Calculated properties

- AlSi3C3N in Pmn21: HSE06 theoretical minimum direct band gap 2.35 eV, crystallographic density Dx 3.24 g/cm3
- Ga3La2KGe5As4O2 in P2/m: HSE06 theoretical minimum direct band gap 0.61 eV, crystallographic density Dx 5.23 g/cm3, decomposition energy ΔEd (compound minus competing phases) 1 meV atom⁻¹
- BeCl2 in Pa-3: PBE0 theoretical minimum direct band gap 8.75 eV, crystallographic density Dx 1.83 g/cm3, decomposition energy ΔEd (compound minus competing phases) 22 meV atom⁻¹; vs measured: BeCl2 (orthorhombic, Ibam): density 1.9 g/cm³
- Ga3In2La3O12 in Ia-3d: HSE06 theoretical minimum direct band gap 4.57 eV, theoretical band gap with SOC 4.56 eV, crystallographic density Dx 6.41 g/cm3, decomposition energy ΔEd (compound minus competing phases) -34 meV atom⁻¹
- RbB2PO6 in I41/acd: HSE06 theoretical minimum direct band gap 7.57 eV, theoretical band gap with SOC 7.57 eV
- Pt3Mg2O8 in C2/m: r2SCAN theoretical minimum direct band gap 1.86 eV
- BeCd4Te5 in I-4: HSE06 theoretical minimum direct band gap 1.98 eV
- Al5Mg6CsTe14 in P1: HSE06 theoretical minimum direct band gap 3.11 eV
- stolzite (WPbO4): HSE06 theoretical minimum direct band gap 4.55 eV; vs measured: optical gap 4.2 eV (room-temperature reflectance maximum)
- Ga2Ge3Se in I-4m2: HSE06 theoretical minimum direct band gap 0.34 eV
- SOF2 in P212121: HSE06 theoretical minimum direct band gap 6.69 eV
- 9R perovskite BaSiO3: HSE06 theoretical minimum direct band gap 5.59 eV
- AlBeMgAgTe4 in I-4: HSE06 theoretical minimum direct band gap 2.68 eV, theoretical band gap with SOC 2.44 eV, crystallographic density Dx 4.85 g/cm3, decomposition energy ΔEd (compound minus competing phases) 18 meV atom⁻¹
- Si4B3O11N in P-6: r2SCAN theoretical minimum direct band gap 4.88 eV
- Ru2Sr3Sb4O18 in P-31m: HSE06 theoretical minimum direct band gap 2.49 eV
- B-Ta2O5 in C2/c: HSE06 theoretical minimum direct band gap 4.94 eV; vs measured: Ta2O5 (Amm2): band gap 4.0 eV (powder, diffuse reflectance)
- Mn3AgTlTe4 in Ima2: HSE06 theoretical minimum direct band gap 2.08 eV, theoretical band gap with SOC 1.77 eV
- antifluorite Ca2Ge: HSE06 theoretical minimum direct band gap 1.08 eV
- GeSiC2 in P-4m2: r2SCAN theoretical minimum direct band gap 2.16 eV
- Ba2CuMoO6 in Cmc21: r²SCAN+U theoretical minimum direct band gap 1.83 eV
- Mn2GeO6 in P42/mnm: HSE06 theoretical minimum direct band gap 2.27 eV, theoretical band gap with SOC 2.27 eV, crystallographic density Dx 5.60 g/cm3, decomposition energy ΔEd (compound minus competing phases) 4 meV atom⁻¹
- (NH4)3CsGe4Br12 in R3: HSE06 theoretical minimum direct band gap 2.06 eV, theoretical band gap with SOC 2.00 eV
- NaCa2AlSe4 in Pmn21: r2SCAN theoretical minimum direct band gap 2.97 eV
- ScAgP2S6 in P-31c: r²SCAN+rVV10 theoretical minimum direct band gap 2.17 eV
- HfZr3O8 in P-43m: HSE06 theoretical minimum direct band gap 5.82 eV
- TmN in Fm-3m: r²SCAN+rVV10 (remark: 4f levels left out) theoretical minimum direct band gap 0.97 eV
- Y2Sc2Te3Se2S2 in P2/m: HSE06 theoretical minimum direct band gap 1.17 eV
- Al3RbGeSb2 in Ama2: HSE06 theoretical minimum direct band gap 0.57 eV, theoretical band gap with SOC 0.26 eV, crystallographic density Dx 3.83 g/cm3, decomposition energy ΔEd (compound minus competing phases) 33 meV atom⁻¹
- Y2Ge2O7 in C2/m: HSE06 theoretical minimum direct band gap 5.93 eV
- Fe4Ba3Li2As6 in C2/m: r2SCAN theoretical minimum direct band gap 0.38 eV
- CdSiO3 in I41/a: HSE06 theoretical minimum direct band gap 4.30 eV; vs measured: CdSiO3 (P21/c): band gap 5.1 eV (powder, 10 K, synchrotron UV-VUV luminescence excitation edge)
- Li2ZnGa2O5 in Cm: HSE06 theoretical minimum direct band gap 2.89 eV, crystallographic density Dx 4.50 g/cm3, decomposition energy ΔEd (compound minus competing phases) 43 meV atom⁻¹